Measurements on unstrained Ba2YNbO6 (Fm-3m) find a band gap of 3.8 eV (powder, diffuse reflectance). At the HSE06@PBE level, cubic double perovskite barium yttrium niobate (under +3.6% shear between [110] and [001]) shows a calculated smallest direct gap of 4.774 eV.
As measured, unstrained GeO2 (rutile, P42/mnm) has a band gap of 4.68 eV (10 K, optical absorption). According to GGA-PBEsol, cubic germanium(IV) oxide (space group No. 205) (fixed RuO2 cell) has a calculated smallest direct gap of 0.420 eV.